Computed values

Calculations on orthorhombic AlLa₄LiO₈ (space group Cmmm) with DFT-HSE06 yield a formation energy of -3.30 eV per atom. With r²SCAN+rVV10, we obtain for Cu2MgIn2S5 (space group Cm) a density of 4.23 g/cm³, an energy above competing phases of 30 meV/atom and a cohesive energy of 3.89 eV/atom. Calculations on ferroelectric LiNbO3 (space group R3c) with DFT-r2SCAN yield a lattice thermal conductivity in its best direction at 300 K by the Boltzmann equation in r2SCAN of 5.53 W/(m K). Calculations on the (0001) rhombohedral Fe₆Ta₇ surface (space group R3̄m) with DFT-r2SCAN yield a surface energy of 2.81 J/m². With DFT-r2SCAN, we obtain for ScZrCoSi2 (space group C2/m) a shear modulus of 98 GPa and a Young's modulus of 239 GPa. With DFT-r2SCAN, we obtain for the (11-22) surface of YRh5 (space group P6/mmm) a surface energy of 2.04 J/m². Calculations on tetragonal SnHg₂Se₄ (space group I4̄) (temperature: 300, grain: 20, mass of: Hg, mass: 89.0) with Boltzmann equation in r²SCAN+rVV10, with Hg's mass set to 89 yield a share of the lattice thermal conductivity that is tunnelling between modes at 300 K by the Boltzmann equation in r2SCAN, with one element's mass changed of 6.70 %, a share of the heat-carrying phonons' scattering that is by four-phonon collisions at 300 K by the Boltzmann equation in r2SCAN, with one element's mass changed of 22.1 %, a free path beyond which half of the heat is carried at 300 K by the Boltzmann equation in r2SCAN, with one element's mass changed of 31.7 nm, a lattice thermal conductivity along a at 300 K by the Boltzmann equation in r2SCAN, with one element's mass changed of 1.63 W/(m K), a lattice thermal conductivity along b at 300 K by the Boltzmann equation in r2SCAN, with one element's mass changed of 1.63 W/(m K) and a lattice thermal conductivity along c at 300 K by the Boltzmann equation in r2SCAN, with one element's mass changed of 1.10 W/(m K). In experiments on Cu2ZnSiTe4 (I-42m), the band gap is 1.47 eV (tetragonal). Calculations on stannite Cu2ZnSiTe4 (space group I-42m) (start: HSE06) with GW (G0W0@HSE06) yield a calculated band gap of 1.24 eV. With r²SCAN, from the optical spectrum, we obtain for hexagonal PtPd₂LiB (space group P6̄2m) a plasma energy of the free electrons of 5.13 eV. Calculations on tetragonal ZnCdTe₂ (space group I4̄2d) with DFT-r2SCAN yield an electronic permittivity by r2SCAN of 7.74. With vdW-DF-cx, we obtain for tetragonal Ni₂MgTb₂ (space group P4/mbm) (remark: 4f moments left out) a magnetic moment of 0.00 μB per atom. With r²SCAN+rVV10, we obtain for the (103) tetragonal In₂CdGeN₄ surface (space group I4̄2m) a surface energy of 1.77 J/m². Calculations on Mg2InCr3S8 (space group R-3m) with DFT-r2SCAN yield a bulk modulus of 82 GPa. Calculations on La4Bi3Se (space group P2/c) with Meep, on r²SCAN+rVV10 yield a wire-grid extinction ratio at 193 nm of 18.1 dB and a wire-grid transmittance at 193 nm of 31 %. Calculations on TiSn2O6 (space group P42/mnm) with r²SCAN+rVV10 yield a density of 6.14 g/cm³, an energy above competing phases of 31 meV/atom and a cohesive energy of 5.61 eV/atom. With DFT-r2SCAN, we obtain for Na3Ag3Ga8 (space group Immm) a formation energy of -0.14 eV per atom. With r²SCAN+rVV10, we obtain for the (112) tetragonal W₇Ti surface (space group P4/mmm) a surface energy of 3.76 J/m². With vdW-DF3-opt2, we obtain for PbSnTeSe (space group R3m) a density of 7.21 g/cm³ and an energy above competing phases of 13 meV/atom. Calculations on the (312) tetragonal TcMo₇ surface (space group P4/mmm) with DFT-r2SCAN yield a work function of 4.09 eV. Calculations on Hf3GeO8 (space group I-42m) with DFT-HSE06 yield a calculated band gap of 6.39 eV. With r²SCANh, we obtain for orthorhombic W₂CaO₆ (space group Pnma) (spin-unpolarized) a volume of 12.5 Å³ per atom. With DFT-HSE06, we obtain for MgGa2SiN4 (space group I-42m) a formation energy of -0.88 eV per atom. Calculations on ZrCuSiAs-type ZnLaAsO with r²SCANh yield a static dielectric constant of 23.0. Calculations on triclinic W₅Li₇O₁₆ (space group P1) with derived from displacements and Berry phases for the dielectric response (r²SCAN+U+rVV10) yield a lowest polar vibration of 66 cm⁻¹. Experimentally, SrO (Fm-3m) has a highest zone-centre phonon of 224 cm⁻¹. Calculations on rock-salt strontium oxide (space group Fm3̄m) with r²SCANh (remark: without LO-TO splitting) yield a highest zone-center phonon of 218 cm⁻¹. Calculations on pilsenite (Bi₄Te₃) (space group R3̄m) (gap: HSE06, wavelength: 193, period: 100, width: 30, height: 150) with r²SCAN, with independent particles yield a film's refractive index n at 193 nm of 1.36 and a film's extinction coefficient k at 193 nm of 1.09. Calculations on TaI2Br2 (space group Immm) with phonons at Γ and the response to a field (r²SCAN+rVV10) yield a static permittivity, as AMSET was given it of 7.6 and a polar phonon's effective energy of 18 meV. With r²SCAN, from the Fermi surface, we obtain for rhombohedral Pb₄As₃ (space group R3̄m) a mean plasma frequency in r2SCAN of 4.23 eV. With DFT-r2SCAN, we obtain for Sc2SiTe (space group I41/amd) a magnetic moment of 0.00 μB per atom. With DFT-r2SCAN, we obtain for monoclinic Rh₄GeAs₃ (space group Pm) a shear modulus of 74 GPa and a Young's modulus of 194 GPa. Calculations on tetragonal Zr₂Fe₂Ca₃SiO₁₂ (space group I4₁/acd) with DFT-r2SCAN yield a volume of 12.5 Å³ per atom. Calculations on rhombohedral Hf₇Ba₂O₁₆ (space group R3̄) with DFT-r2SCAN yield an electronic permittivity of 4.36, a lowest optical vibration at Γ of 88 cm⁻¹, a highest vibration at Γ, with the longitudinal shift of 772 cm⁻¹, a mean frequency of the polar vibrations of 241 cm⁻¹ and a least principal static permittivity of 19.4.